Computed values

rev-vdW-DF2 gives germanium diiodide [R-3m] a formation energy of -0.34 eV/atom. Experiment gives GeI2 (P-3m1) a formation enthalpy of -77.83 kJ/mol (powder, 298 K, solution calorimetry).
r2SCANh gives calcium thioaluminate [Fddd] a formation energy of -1.67 eV/atom.
DFT (r2SCAN) gives Y2Co2O7 [Fd-3m] a formation energy of -2.38 eV/atom.
DFT (r2SCAN) gives TlPd2Se3 [P-3m1] a formation energy of -0.46 eV/atom.
DFT (r2SCAN) predicts that HfTaPd6 [P63/mmc] has a formation energy of -0.66 eV/atom.
hybrid DFT (HSE06) gives RbPO3 [Pnma] a formation energy of -2.35 eV/atom. In experiments on RbPO3 (P21/c), the formation enthalpy is -1237 kJ/mol (298.15 K, National Bureau of Standards evaluation of decomposition pressures).
r2SCAN+rVV10 gives La4Sb3 [I-43d] a formation energy of -1.34 eV/atom. As measured, it has a formation enthalpy of -832.1 kJ/mol (300 K, direct-reaction isoperibol calorimetry).
DFT (r2SCAN) predicts that TiZnGa2 [P4/mmm] has a formation energy of -0.41 eV/atom.